nantokite (ClCu), uniaxial strain ∥ [001]: +1%
functional: GGA-PBEsol
calculated bandgap: 0.54 eV
experiment: unstrained ClCu (F-43m): band gap 3.4 eV

AlGaIn2O6 [Cm]
functional: GGA-PBEsol
calculated bandgap: 2.01 eV

Fe7Ni [C2/m], (001) biaxial strain, ε = +2%
functional: LDA
calculated bandgap: 0.00 eV

O6ReSr2W [Fm-3m]
functional: vdW-DF-C09
calculated bandgap: 0.00 eV

Cu3S2Se2V [Cmm2]
functional: r²SCAN
calculated bandgap: 1.04 eV

Pt3Ni5Ge3Si5 [Pm], +0.5% biaxial strain in the (001) plane
functional: GGA-PBEsol
calculated bandgap: 0.00 eV

GaAlO3 [R-3], +2.4% biaxial strain in the (10-10) plane
functional: HSE06@PBE
calculated bandgap: 5.01 eV
experiment: GaAlO3 (alloy, R-3c): band gap 6.45 eV (film, XPS energy-loss onset)

Pb6Se7Sn [I4/mmm], uniaxial strain ∥ [001]: -1%
functional: GGA-PBE
calculated bandgap: 0.16 eV

CdO3Sn [R32]
functional: GGA-PBEsol
calculated bandgap: 0.44 eV
experiment: CdO3Sn (Pnma): band gap 3.0 eV (powder)

Ge3SeTe2 [C2/m], at p = 1 GPa
functional: HSE03
calculated bandgap: 0.36 eV

AlGaSc2Se6 [R3]
functional: SCAN
calculated bandgap: 1.23 eV

Cd6SSeTe4 [P3], uniaxial strain ∥ [1-100]: +1.2%
functional: PBE0@PBE
calculated bandgap: 1.78 eV

CdI2-type Se2Sn, uniaxial strain ∥ [0001]: -0.75%
functional: GW (G0W0 from PBE)
calculated bandgap: 0.66 eV
experiment: unstrained Se2Sn (P-3m1): band gap 1.02 eV

Cs2AgScF6 [Fm-3m]
functional: HSE06
calculated bandgap: 5.68 eV

HfN3NbZr [Imm2], uniaxial strain ∥ [100]: -2%
functional: LDA
calculated bandgap: 0.00 eV

Cd2HgZnS4 [P3m1], -2% uniaxial strain along [11-20]
functional: HSE06@PBE
calculated bandgap: 1.57 eV

CGeN2O [P2_1], [100]–[010] shear strain: +0.75%
functional: HSE06@PBE
calculated bandgap: 5.41 eV

KLiSe [P4/nmm], uniaxial strain ∥ [100]: -0.8%
functional: GW (G0W0 from PBE)
calculated bandgap: 4.25 eV

HfO6Sr2Zr [Fm-3m]
functional: B3LYP
calculated bandgap: 5.46 eV

rocksalt HNa, (001) biaxial strain, ε = -1.5%
functional: GGA-PBEsol
calculated bandgap: 3.62 eV

GeSb2Se4, ultrathin sheet
functional: HSEsol
remark: doubtful: the step to a band edge, which was taken from another method's bands, may not hold here
calculated bandgap: 0.26 eV

O8Ti3V [Cmmm], (001) biaxial strain, ε = +2.4%
functional: GGA-PBE
calculated bandgap: 0.00 eV

B1 BrNa
functional: GW (G0W0 from PBE)
calculated bandgap: 6.58 eV
experiment: band gap 7.5 eV (NaCl structure, approximate value)

MgO3Ti [R-3c]
functional: r²SCAN
calculated bandgap: 2.87 eV
experiment: MgO3Ti (R-3): band gap 3.7 eV (298 K)

O2Si [Ibam], at p = 8 GPa
functional: GW (G0W0 from PBE)
calculated bandgap: 7.70 eV
experiment: O2Si (α-quartz, P3121) at ambient pressure: band gap 8.9 eV

Sr2ZrTiO6 [P4/mmm]
functional: GGA-PBE
calculated bandgap: 2.36 eV

2H delafossite AlCuO2
functional: r2SCANh
calculated bandgap: 3.01 eV

O10SbTa3 [Pm], uniaxial strain ∥ [010]: +1.5%
functional: HSE06@PBE
calculated bandgap: 2.43 eV

NbO5Ta [P2/m], [010]–[100] shear strain: +1.12%
functional: GGA-PBEsol
remark: doubtful: the cells may differ in a second way, such as a distortion that only some of them made, so their differences needn't come from the stated change
calculated bandgap: 1.81 eV

GeO8Si2Sn [Pmmm]
functional: HSE06@PBE
calculated bandgap: 4.36 eV

GeS6SiSn [P2]
functional: SCAN
calculated bandgap: 1.42 eV

AgCl6Cs2Sb double perovskite [Fm-3m], (110) biaxial strain, ε = +2%
functional: WC
calculated bandgap: 1.07 eV